DFT results

PET-OMat-S (machine-learned potential) gives LaBi [Fm-3m] a bulk modulus of 46 GPa. In experiments on it, the bulk modulus is 52 GPa (rock salt (B1), powder, high-pressure synchrotron XRD).
PET-OMat-S (machine-learned potential) gives HfNb2O8Ti [#47] a bulk modulus of 211 GPa.
GGA-PBE gives magnesium germanium nitride (MgGeN2) [#156] a bulk modulus of 128 GPa.
PET-OMat-S (machine-learned potential) predicts that MoRuSi [#189] has a bulk modulus of 242 GPa.
PET-OMAD-S (machine-learned potential) predicts that Hf2Sn2S7Te [Cm] has a bulk modulus of 38 GPa.
PET-OMat-S (machine-learned potential) predicts that CrTi6C4Si [P-6m2] has a bulk modulus of 200 GPa.
SevenNet-0 (machine-learned potential) gives Ir5NbTa2Ti2 [#123] a bulk modulus of 254 GPa.
GGA-PBE gives N2RbScZn [#115] a bulk modulus of 52 GPa.
GGA-PBE gives GaIn2LuO6 [#187] a bulk modulus of 148 GPa.
GGA-PBE gives AlCu2Hf [#99] a bulk modulus of 124 GPa.
GGA-PBEsol predicts that AlHf [#123] has a bulk modulus of 115 GPa.
GGA-PBE gives S2SeTeZn4 [#156] a bulk modulus of 57 GPa.
PET-MAD-S 1.6 (machine-learned potential) gives W4BO [I-4m2] a bulk modulus of 296 GPa.
PET-OMat-S (machine-learned potential) gives CdO [Fm-3m] a bulk modulus of 123 GPa. As measured, it has a bulk modulus of 150 GPa (powder, high-pressure X-ray diffraction).
PET-OMat-S (machine-learned potential) gives γ′-tetranickel nitride a bulk modulus of 201 GPa.
r²SCAN gives silver(I) metaphosphate (AgPO3) [#227] a bulk modulus of 233 GPa.
PET-OMat-S (machine-learned potential) gives ordered InAs0.75Sb0.25 [#38] a bulk modulus of 45 GPa.
MACE-MPA-0 (machine-learned potential) predicts that As3Ga7InP5 [#8] has a bulk modulus of 75 GPa.
r²SCAN gives lead zirconate titanate 50/50 (Pb2ZrTiO6) [#160] a bulk modulus of 130 GPa. Measurements on PbZr0.5Ti0.5O3 (alloy) find a bulk modulus of 76 GPa (ceramic, sample possibly porous).
PBE+D3(BJ) gives CdCl6Mg2 [#12] a bulk modulus of 22 GPa.
PET-OMat-S (machine-learned potential) gives Nb3O8W [#71] a bulk modulus of 220 GPa.
GFN1-xTB (tight binding) predicts that ordered CuCl0.5I0.5 [#156] has a bulk modulus of 53 GPa.
PET-OMat-S (machine-learned potential) predicts that Co3SSeSi2 [#160] has a bulk modulus of 137 GPa.
MACE-MPA-0 (machine-learned potential) gives Ag6AlAs [Pmm2] a bulk modulus of 82 GPa.
SevenNet-l3i5 (machine-learned potential) gives Cl3KPb [#221] a bulk modulus of 21 GPa.
PBE+SOC gives rock-salt magnesium monosulfide a bulk modulus of 75 GPa. When MgS (Fm-3m) is measured, the bulk modulus is 78.9 GPa.
WC gives rock-salt InN [Fm-3m] a bulk modulus of 167 GPa. Measurements on it find a bulk modulus of 170 GPa.
MACE-MPA-0 (machine-learned potential) gives RhCo [P-6m2] a bulk modulus of 226 GPa.
PET-OMAD-S (machine-learned potential) gives In3N6Sc2Y [#156] a bulk modulus of 178 GPa.
GGA-PBE gives face-centered cubic cobalt metal (remark: doubtful) a bulk modulus of 205 GPa. As measured, Co (Fm-3m) has a bulk modulus of 187 GPa (fcc).
PET-OMAD-S (machine-learned potential) predicts that AsCd2H [#123] has a bulk modulus of 71 GPa.
MACE-MPA-0 (machine-learned potential) gives Ni3RuSi8 [#123] a bulk modulus of 167 GPa.